hexagonal Mg2Sn3O8 in P63mc, (0001) facet by r2SCAN (remark: may be polar) → surface energy σ 0.95 J/m2
triclinic Bi8WSb3S16Br4 in P-1 by r2SCAN+rVV10 → largest site-resolved magnetic moment 1.54 μ_B, μ_0M_s 0.00 T, ferromagnetic stabilization energy relative to the lowest competing magnetic order -13 meV per magnetic atom
orthorhombic Sc6Co2Al in Immm, ISPIN = 1 by r2SCAN → E_f -0.25 eV per atom
orthorhombic Tb2Ni2Sn in Immm by r2SCAN → density ρ 9.29 g/cc, formation energy ΔEcp relative to the most competing phases 12 meV/atom, Fermi-level density of states 0.63 per eV per atom
hexagonal KPbP in P63mc by HSE06 → computed minimum direct band gap 1.03 eV, computed Eg^SOC 0.85 eV
SrAlSiN3 in P21 by an estimate of Ce³⁺'s light (PBEsol ΔSCF and a learned potential's force constants) → estimated Stokes shift of the Ce³⁺ emission 0.39 eV, estimated PL linewidth of each Ce(III) doublet component at T = 300 K 250 meV
ilmenite-type ZnMnO3 by r2SCAN+U → shear modulus 63 GPa, modulus of elasticity 171 GPa
tetragonal ZrNiBC in P4/nmm, (112) facet, ISPIN = 1 by r2SCAN → surface energy σ 2.23 J/m2
rhombohedral ordered CdTe0.2S0.8 in R3m by r2SCAN+rVV10 → E_f -0.70 eV per atom
tetragonal MgCdGe2As4 in I-4 by r2SCAN+rVV10 → density ρ 4.90 g/cc, formation energy ΔEcp relative to the most competing phases 6 meV/atom, energy of cohesion 3.18 eV per atom
CeTeO5 in C2/c by HSE06 → computed bandgap 2.99 eV
monoclinic Y2ZrO5 in C2/c by r2SCAN → clamped-ion permittivity ε∞ computed with the r2SCAN functional 4.17
tetragonal LaCu4Zn8 in I4/mmm by r2SCAN → atomic volume 14.8 Å³ per atom
trigonal CaAlGe2 in P-3m1, (10-11) facet by r2SCAN → surface energy σ 0.75 J/m2
MgHg2Te3 in Cc, (010) surface by the study of adsorption in HSE06 (starting from r2SCAN+rVV10's structures) → adsorption energy E_ads of CO calculated with the HSE06 hybrid functional -0.34 eV
La3CO2 in Immm by r2SCAN → density ρ 6.93 g/cc, formation energy ΔEcp relative to the most competing phases -3 meV/atom, energy of cohesion 6.35 eV per atom, Fermi-level density of states 0.26 per eV per atom
trigonal Pt2SnTe3 in P-3m1 by r2SCAN+rVV10 → magnetic moment 0.00 μ_B/atom
orthorhombic BaMg2F6 in Pnma by r2SCAN → bulk elastic modulus 67 GPa
tetragonal TiWCu in P4/nmm by r2SCAN → bulk elastic modulus 194 GPa
orthorhombic Ti2FeRu3Rh2B2 in Pbam by r2SCAN → magnetic moment 0.00 μ_B/atom [observed: Ti2FeRu3Rh2B2 (P4/mbm): saturation moment per atom = 0.17 μB (5 K, at 7 T)]
monoclinic Cu2CdSnTe3S in Cm, (021) facet by r2SCAN+rVV10 (remark: may be polar) → surface energy σ 0.48 J/m2
cubic NiAsSe in P213 by r2SCAN → E_f -0.31 eV per atom
In7Te10 in R32, interstitial Li by r2SCAN+rVV10, against HSE06's band edges → EC − ED 0.39 eV, acceptor level above the VBM 1.33 eV, deepest defect level measured from the nearest band edge 0.39 eV
orthorhombic Hf2BN in Cmcm by PBEsol → shear modulus 147 GPa, modulus of elasticity 364 GPa
beta-Ga2Se3 in Cc, Cu_i by r2SCAN → volume change on inserting one Cu atom 18.7 Å³, ΔM_tot of the cell on adding one Cu atom 0.00 μ_B
rhombohedral ordered Cd0.2Zn0.8S in R3m by r2SCAN+rVV10 → magnetic moment 0.00 μ_B/atom
tetragonal RbGaTe2 in I4/mcm, (110) facet by the study of adsorption in HSE06 (starting from r2SCAN's structures) → adsorption energy E_ads of CO calculated with the HSE06 hybrid functional -0.14 eV
Y3ThSb4 in Cmmm by r2SCAN+rVV10 → atomic volume 30.2 Å³ per atom
Sr8YMn15Sb16 in Cm by r2SCAN+rVV10 → computed bandgap 0.00 eV
NaPrO2 in I41/amd by r2SCAN → atomic volume 15.9 Å³ per atom
monoclinic CsO2 in C2/m by r2SCAN → {001} Wulff area fraction 0.0 %
tetragonal CuIn3Sb2Te2 in P-4m2 by r2SCAN → clamped-ion permittivity ε∞ computed with the r2SCAN functional 14.88